compound, space group, system, expt., functional, result
SnCP2H5I3, "Amm2, #38", -, -, PBE+D3(BJ), theoretical band gap 1.09 eV
CuAu-ordered InGaSb2, -, -0.5% biaxial strain in the (001) plane, -, PBE, volume 33.4 Å³ per atom
Ag3Cu2NiSn2, "Amm2, #38", -1.5% biaxial strain in the (010) plane, -, optB88-vdW, "density of states within about 0.2 eV of the Fermi level 0.422 states/eV per atom; energy relative to the unstrained cell 2.531 meV/atom; mean in-plane stress, positive in tension -1.571 GPa"
Ti3VSi4, "Pmmm, #47", +2.4% uniaxial strain along [100], -, PBEsol, "density of states within about 0.2 eV of the Fermi level 0.673 states/eV per atom; uniaxial stress, positive in tension 3.136 GPa"
LaLuO3, "P3m1, #156", +1.2% biaxial strain in the (0001) plane, -, MACE-MPA-0 (machine-learned potential), volume 14.8 Å³ per atom
Sb2SSeTe, R3m, "+1.5% biaxial strain in the (0001) plane, other dimensions held", -, rVV10, "energy relative to the unstrained cell 4.288 meV/atom; mean in-plane stress, positive in tension 1.553 GPa"
rock salt AlAs, "Fm-3m, #225", -, AlAs (F-43m): volume = 22.67 Å³/atom (diffraction), LDA, volume 17.9 Å³ per atom
ScAuGe, "F-43m, #216", -, -, HSE03, theoretical band gap 0.36 eV
AlB3N4, "Imm2, #44", at 1 GPa, -, rev-vdW-DF2, theoretical band gap 2.26 eV
ZrTi3Mo4Si8, "C2, #5", -2.25% uniaxial strain along [100], -, PBE, density of states within about 0.4 eV of the Fermi level 0.607 states/eV per atom
cubic Laves phase LuCo2, -, -, volume = 15.06 Å³/atom (diffraction), SevenNet-0 (machine-learned potential), volume 14.6 Å³ per atom
Pd8Ta3Si, "P-6m2, #187", -, -, PBEsol, density of states within about 0.4 eV of the Fermi level 0.695 states/eV per atom
PbZnSeTe, "P3m1, #156", -, -, PBE, lowest optical phonon at the zone centre (negative if imaginary) 14.00 cm⁻¹
Ga6SbBi5, "Cm, #8", -3% uniaxial strain along [010], -, PET-MAD-S 1.6 (machine-learned potential), volume 31.1 Å³ per atom
MgNiFe4O8, "R3m, #160", at 6 GPa, -, SCAN, density of states within about 0.4 eV of the Fermi level 0.610 states/eV per atom; spin polarisation near the Fermi level 23.37 %; largest spin moment on one atom 3.811 μB
Fe5Ni, "R-3m, #166", -1.6% biaxial strain in the (11-20) plane, -, MEAM (force field), volume 13.4 Å³ per atom
NbW2Mo2, "Fmm2, #42", -0.75% biaxial strain in the (001) plane, -, MACE-MPA-0 (machine-learned potential), "energy relative to the unstrained cell 2.750 meV/atom; mean in-plane stress, positive in tension -3.655 GPa"
SnGe, "P6_3mc, #186", -1.6% uniaxial strain along [11-20], -, PBE, lattice constant a 4.386 Å; lattice constant c 7.210 Å; density 5.346 g/cm³; mean distance to the nearest neighbour 2.675 Å; shortest distance from Ge to its first shell of neighbours 2.675 Å; longest distance from Ge to its first shell of neighbours 2.696 Å
rock-salt RbCl, Fm-3m, -, volume = 35.63 Å³/atom (diffraction), PBE, volume 37.5 Å³ per atom
low-cristobalite GaPO4, -, -, volume = 13.89 Å³/atom (diffraction), PBE+D4, volume 13.3 Å³ per atom
trigonal Te, P3121, -, volume = 33.94 Å³/atom (diffraction), PBE+D3(BJ), volume 31.7 Å³ per atom
W2Cu, "Fm-3m, #225", -, -, PBEsol, formation energy 1.12 eV per atom
Ag6SnSb, "Pmm2, #25", +3% biaxial strain in the (001) plane, -, SevenNet-l3i5 (machine-learned potential), "energy relative to the unstrained cell 4.677 meV/atom; mean in-plane stress, positive in tension 1.263 GPa"
LaCu2AlO4, "C2/m, #12", at 2.5 GPa, -, SevenNet-l3i5+D3(BJ) (machine-learned potential), volume 13.3 Å³ per atom